Q: What does r2SCAN+rVV10 give for Al1 H1 Te1 (space group C2)?
A: The theoretical minimum vertical gap between the valence and conduction bands is 2.54 eV.

Q: What does DFT (r2SCAN) give for titanium chromium arsenide (TiCrAs) (space group P6̄2m)?
A: The bulk modulus K is 116 GPa.

Q: What does DFT (r2SCAN) give for calcium nickel cobalt nitride (Ca₂NiCoN₂) (space group P4₂/mnm)?
A: The bulk modulus K is 113 GPa.

Q: What does r2SCAN+rVV10 give for NiIn2Sb3 (space group I4cm)?
A: The net magnetization is 0.00 μB/atom.

Q: What does DFT (r2SCAN) give for a (011̄2)-oriented surface of Ga4 Mn2 Mo3 Ru6 Sc1 (space group R3̄m)?
A: The surface energy per unit area is 2.10 J m-2.

Q: What does DFT (r2SCAN) give for the Pd-Pt-Cu compound Pd₇Pt₆Cu₁₉ (space group Fm3̄m)?
A: The ΔE_f is -0.13 eV per atom.

Q: What does r2SCAN with spin-orbit coupling give for As2 Se2 Te1 (space group R3̄m)?
A: The signed inversion gap at the r2SCAN level (positive if normal, negative if inverted) is -1.10 eV.

Task: estimate the DFT (r2SCAN) result for strontium magnesium oxide (SrMg₂O₃) (space group P4₂/mnm).
Answer: net magnetization 0.00 μB/atom

Task: estimate the r2SCAN+U result for iron oxide (Fe₃O₄) (space group Imma).
Answer: μ_0M 0.61 T and energy advantage of parallel spin alignment over the best alternative arrangement -179 meV per magnetic atom
In the lab, Fe3O4 (magnetite, Fd-3m) shows a saturation magnetisation of 0.603 T (298 K).

Task: estimate the DFT (r2SCAN) result for Ca2Ga(CN2)2N (space group P21/m).
Answer: net magnetization 0.00 μB/atom

Task: estimate the DFT (r2SCAN) result for niobium nickel silicide (Nb₄Ni₅Si₃) (space group P2₁/m).
Answer: ΔE_f -0.64 eV per atom

Q: What does DFT (r2SCAN) give for the Sc-Pd-Be compound ScPdBe₂ (space group Fm3̄m)?
A: The ΔE_f is -0.39 eV per atom.

Q: What does r2SCAN+rVV10 give for a (010)-oriented surface of sodium tin selenide (Na₂Sn₂Se₃) (space group Cc)?
A: The surface energy per unit area is 0.34 J m-2.

Task: estimate the DFT (r2SCAN) result for As1 O5 V1 (space group P1).
Answer: volume 17.3 Å^3/atom
When As1 O5 V1 (P21/c) is measured, the volume is 11.92 Å³/atom (298 K, diffraction).

Q: What does r2SCAN+DMFT at 600 K with J = 0.4 eV and a fixed double counting give for the Co-Ni-Pd-Cu compound CoNiPd₂Cu (space group I4mm) (j: 0.4, double counting: fixed, bands: r2scan, kelvin: 600)?
A: The magnetic-ion contribution to the states at the poorer edge of the DMFT gap (0 if there is no gap or a wide band sets it) is 0.00 %.

Q: What does DFT (r2SCAN) give for indium molybdenum oxide (InMoO₃) (space group C2/m)?
A: The net magnetization is 0.00 μB/atom.